Calculated properties

[EAM (force field)] Cu3Au (No. 47) (remark: without LO-TO splitting): top zone-centre optical mode = 233 1/cm
[DFT-LDA] CaZrO3 (R3c) (remark: without LO-TO splitting): top zone-centre optical mode = 775 1/cm
[r2SCAN meta-GGA] CuRh2Hf (No. 123) (remark: without LO-TO splitting): top zone-centre optical mode = 215 1/cm
[DFT (PBEsol)] Al4In3P7 (No. 160), +3.6% [1-100] uniaxial strain (remark: without LO-TO splitting): top zone-centre optical mode = 455 1/cm
[r2SCAN meta-GGA] Ge9C (No. 160), uniaxial [0001] strain of +1.6%, laterally clamped (remark: without LO-TO splitting): top zone-centre optical mode = 621 1/cm
[DFT (PBEsol)] Zr4GeSi (I422), -1.5% biaxial strain in the (100) plane (remark: without LO-TO splitting): top zone-centre optical mode = 336 1/cm
[DFT (PBEsol)] yttrium sesquiselenide (No. 15) (remark: without LO-TO splitting): top zone-centre optical mode = 228 1/cm
[PET-OMat-S (machine-learned potential)] AlMn2Ge (No. 107) (remark: without LO-TO splitting): top zone-centre optical mode = 383 1/cm
[PET-OMat-S (machine-learned potential)] CuCsC2 (No. 123) (remark: without LO-TO splitting): top zone-centre optical mode = 1951 1/cm [lab value: CuCsC2 (P42/mmc): highest zone-centre phonon = 1945 cm⁻¹ (powder, Raman)]
[HISS] TlMn2AgTe4 (No. 121) (remark: without LO-TO splitting): top zone-centre optical mode = 187 1/cm
[DFT-LDA] caesium tetrafluoroaluminate (No. 123) (remark: without LO-TO splitting): top zone-centre optical mode = 698 1/cm
[DFT (PBEsol)] barium nickel trioxide (No. 186), +1.5% [11-20] uniaxial strain (remark: without LO-TO splitting): top zone-centre optical mode = 639 1/cm
[PET-OMat-S (machine-learned potential)] Pb2SeTe (P4/nmm) (remark: without LO-TO splitting): top zone-centre optical mode = 120 1/cm
[DFT (PBEsol)] Al2Pt3Mo (No. 123), constrained to the MoRh3Al2 lattice (remark: without LO-TO splitting): top zone-centre optical mode = 380 1/cm
[MACE-MPA-0 (machine-learned potential)] wurtzite ZnO (P63mc), +2.4% biaxial strain in the (10-10) plane, other dimensions held (remark: without LO-TO splitting): top zone-centre optical mode = 468 1/cm [lab value: ZnO (P63mc): highest zone-centre phonon = 552 cm⁻¹ (the silent B1 mode, at 10 K, by inelastic neutron scattering, on a single crystal)]
[r2SCAN meta-GGA] ordered Sr0.5Ca1.5Pb3Ga (No. 160), constrained to the SrCa3Mg6Ga2 lattice (remark: without LO-TO splitting): top zone-centre optical mode = 171 1/cm
[r2SCAN meta-GGA] Ga2Ir (No. 225) (remark: without LO-TO splitting): top zone-centre optical mode = 187 1/cm
[MACE-MPA-0 (machine-learned potential)] ordered In0.8Al0.2As (No. 82) (remark: without LO-TO splitting): top zone-centre optical mode = 326 1/cm
[r2SCAN meta-GGA] wolframite indium orthotantalate (No. 13), applied [100]–[010] shear of +4.5% (remark: without LO-TO splitting): top zone-centre optical mode = 824 1/cm [lab value: unstrained InTaO4 (P2/c): highest zone-centre phonon = 829 cm⁻¹ (powder, Raman scattering)]
[HSEsol] dihafnium silicide (No. 140), (001) in-plane biaxial strain of +2.4%, no out-of-plane cell relaxation (remark: without LO-TO splitting): top zone-centre optical mode = 335 1/cm
[DFT (PBEsol)] ZnPtF6 (No. 148) (remark: without LO-TO splitting): top zone-centre optical mode = 608 1/cm
[r2SCAN+D3(BJ)] V2TaS5Se (No. 156) (remark: doubtful; without LO-TO splitting): top zone-centre optical mode = 425 1/cm
[r2SCAN meta-GGA] TiMg2Se4 (No. 227), P = 1.5 GPa (remark: without LO-TO splitting): top zone-centre optical mode = 338 1/cm
[DFT (PBEsol)] AlPt2Mo4Nb (No. 115) (remark: without LO-TO splitting): top zone-centre optical mode = 481 1/cm